{"formula": "InNiBaO4", "sg": "P31c", "xc": "r²SCAN+U", "remark": "the magnetic order is undecided", "maximum magnetic moment on an individual atom [μB]": 1.65, "saturation magnetization [T]": 0.13, "unsigned degree of spin polarisation at EF [%]": 100, "magnetic energy difference ΔE = E_other − EFM (lowest-energy other order) [meV per magnetic atom]": 0.0}
{"formula": "Mn5Co2Al", "sg": "P4/mmm", "case": "(112) surface", "xc": "r2SCAN meta-GGA", "work function Φ [eV]": 4.3}
{"formula": "SrSb2B2O7", "sg": "R32", "xc": "r2SCAN meta-GGA", "bulk elastic modulus [GPa]": 91}
{"formula": "WB6", "sg": "R-3c", "xc": "r2SCAN meta-GGA", "magnetic moment [μ_B/atom]": 0.0}
{"formula": "ordered Hg0.5Zn0.5Sb", "sg": "P2_1/m", "xc": "r²SCAN+rVV10", "theoretical density [g cm⁻³]": 7.55, "E_coh [eV per atom]": 1.93, "Fermi-level density of states [per eV per atom]": 0.012}
{"formula": "ordered Cs2Te0.25Se0.75", "sg": "Pm", "xc": "r2SCAN meta-GGA", "bulk elastic modulus [GPa]": 12}
{"formula": "Rb3S2F", "sg": "R-3c", "xc": "G0W0 from HSE06", "min. Eg^dir (G0W0, HSE06 start) [eV]": 4.91, "Eg^dir − Eg (HSE06+G0W0) [eV]": 0.16}
{"formula": "GaRh2Mn4Si", "sg": "P-4m2", "xc": "r2SCAN meta-GGA", "volume [Å³ per atom]": 13}
{"formula": "Zn3Rh4Ge", "sg": "Im-3m", "xc": "r2SCAN meta-GGA", "shear modulus G [GPa]": 92, "Young's modulus [GPa]": 240}
{"formula": "Pb3Se4", "sg": "P2", "xc": "r²SCAN+rVV10", "volume [Å³ per atom]": 29}
{"formula": "GeNbO4", "sg": "Cc", "xc": "r2SCAN meta-GGA", "volume [Å³ per atom]": 12}
{"formula": "Nb2Fe2YCa2NaO12(110) surface", "sg": "Cc", "xc": "r2SCAN meta-GGA", "remark": "may be polar", "E_surf [J/m^2]": 1.3}
{"formula": "CsFe4S8", "sg": "P1", "xc": "r2SCAN meta-GGA", "ΔEf [eV per atom]": -0.5}
{"formula": "NbO(SeO3)F", "sg": "P21/c", "xc": "r²SCAN+rVV10", "ΔEf [eV per atom]": -2.1}
{"formula": "YMnO3", "sg": "P63cm", "expt.": "YMnO3 (hexagonal, P63cm): saturation moment per atom = 0.04 μB (in a saturating field, average per Mn over oxygen-deficient strained film on Al2O3 with coexisting ferromagnetic and antiferromagnetic regions, SQUID magnetometry)", "xc": "r2SCAN meta-GGA", "remark": "the magnetic order is undecided", "magnetic moment [μ_B/atom]": 0.3}
{"formula": "KNO(001) surface", "sg": "Imm2", "xc": "r²SCAN+rVV10", "E_surf [J/m^2]": 0.1}
{"formula": "BaPoO3", "sg": "R3c", "xc": "r2SCAN meta-GGA", "bulk elastic modulus [GPa]": 61}
{"formula": "BeCo2Ti(331) surface", "sg": "Fm-3m", "case": "NM calculation", "xc": "r2SCAN meta-GGA", "work function Φ [eV]": 4.1}
{"formula": "La2YRhO6", "sg": "P21/m", "xc": "r2SCAN meta-GGA", "volume [Å³ per atom]": 14}
{"formula": "PbFe5Y12", "sg": "Immm", "xc": "r2SCAN meta-GGA", "remark": "the magnetic order is undecided", "maximum magnetic moment on an individual atom [μB]": 2.74, "saturation magnetization [T]": 0.00, "unsigned degree of spin polarisation at EF [%]": 0.00, "magnetic energy difference ΔE = E_other − EFM (lowest-energy other order) [meV per magnetic atom]": -1}
{"formula": "Bi4O7", "sg": "P-1", "case": "pH: 7", "xc": "a Pourbaix diagram (r²SCAN, with tabulated energies of ions and oxides)", "ΔG_pbx (pH 7, 1.23 V) [eV per atom]": 0.00, "mole fraction of constituent elements other than O and H leached or evolved as gas at 1.23 V, pH 7 [%]": 0.00, "PBR based on oxygen-containing solid products (pH 7, 1.23 V)": 0.0}
{"formula": "Y2ZrGeSe6", "sg": "P21/c", "xc": "HSE06+D3", "calculated direct band gap [eV]": 1.47, "theoretical density [g cm⁻³]": 5.92}
{"formula": "Al2CoMn5Ta4", "sg": "P-4m2", "xc": "r2SCAN meta-GGA", "remark": "the magnetic order is undecided", "maximum magnetic moment on an individual atom [μB]": 2.96, "saturation magnetization [T]": 0.24, "unsigned degree of spin polarisation at EF [%]": 45, "magnetic energy difference ΔE = E_other − EFM (lowest-energy other order) [meV per magnetic atom]": 5}
{"formula": "Cs2SbICl5(100) surface", "sg": "P4/mmm", "xc": "r2SCAN meta-GGA", "remark": "may be polar", "E_surf [J/m^2]": 0.1}